LDA run on BaHI [P4/nmm], +3.38% shear strain between [100] and [001] finished: εs = 9.4
PBE run on ordered Sn0.5Si0.5O2 [Cmmm], -2% biaxial strain in the (001) plane finished: εs = 14.6
PBEsol run on ZrS2 [Pca2_1], +1.5% uniaxial strain along [100], other dimensions held (remark: doubtful) finished: εs = 26.2; vs measured: unstrained ZrS2 (P-3m1): static permittivity 34.5 (in the basal plane, infrared reflectivity)
LDA run on Zn2HgS2Se [Cm] (remark: doubtful) finished: εs = 12.6
PBEsol run on layered hexagonal AlN (remark: doubtful) finished: εs = 21.0; vs measured: AlN (wurtzite, P63mc): static permittivity 8.8
PBE run on LuF3 [P-3m1], +1.2% biaxial strain in the (0001) plane finished: εs = 13.2; vs measured: unstrained LuF3 (Pnma): static permittivity 9.093 (along a, 295 K, polarized infrared reflectance)
PBEsol run on Rb2PdF6 [Fm-3m] finished: εs = 5.8
PBE run on h-ScN (remark: doubtful) finished: εs = 34.9; vs measured: ScN (Fm-3m): static permittivity 29.5 (film, spectroscopic ellipsometry)